First-principles data

When orthorhombic MgSiO3 (magnesium metasilicate) (space group Cmme, no. 67) is calculated with r²SCAN, the atomic volume is 14 A^3/atom. Experimentally, MgSiO3 (Pbca) has a volume of 10.42 Å³/atom (diffraction).
We ran r²SCAN+rVV10 on tetragonal Mn2NaCsAs2 (space group P4/nmm, no. 129) and found that its atomic volume is 24 A^3/atom.
When orthorhombic MgSr2P2 (space group Cmc2_1, no. 36) is calculated with LAK, the atomic volume is 27 A^3/atom.
We ran r²SCAN on Li2FePdO4 (space group P-1) and found that its atomic volume is 10 A^3/atom.
We ran GGA-PBE on rhombohedral ZnCs4P2 (space group R-3m, no. 166) and found that its atomic volume is 44 A^3/atom.
We ran r²SCAN on orthorhombic RbBr3 (rubidium tribromide) (space group Pnma, no. 62) and found that its atomic volume is 36 A^3/atom.
We ran r²SCAN+D4 on rhombohedral MoLaN3 (space group R3c, no. 161) and found that its atomic volume is 13 A^3/atom.
We ran r²SCAN+U on orthorhombic Cr2ScRb4F12 (space group Imma, no. 74) and found that its atomic volume is 16 A^3/atom.
When tetragonal TiCuCl6 (space group P-42_1m, no. 113) is calculated with r²SCAN+U+rVV10, the atomic volume is 27 A^3/atom.
When elpasolite Cs2NaYF6 (space group Fm-3m) is calculated with r²SCAN+rVV10, the atomic volume is 18 A^3/atom.
We ran r²SCAN on cubic CuCo2V (space group Fm-3m, no. 225) and found that its atomic volume is 11 A^3/atom.
We ran r²SCAN on monoclinic InCo3Se4 (space group C2, no. 5) and found that its atomic volume is 23 A^3/atom.
We ran r²SCAN on cubic CoKO3 (space group Pm-3m, no. 221) and found that its atomic volume is 11 A^3/atom.
We ran r²SCAN+U on orthorhombic MnF2·H2O (space group Amm2, no. 38) and found that its atomic volume is 10 A^3/atom.
When orthorhombic Mn2YCaO6 (space group Pmn2_1, no. 31) is calculated with r²SCAN, the atomic volume is 11 A^3/atom.
When hexagonal OsEr3Si2 (space group P6_3/mcm, no. 193) is calculated with r²SCAN, the atomic volume is 23 A^3/atom.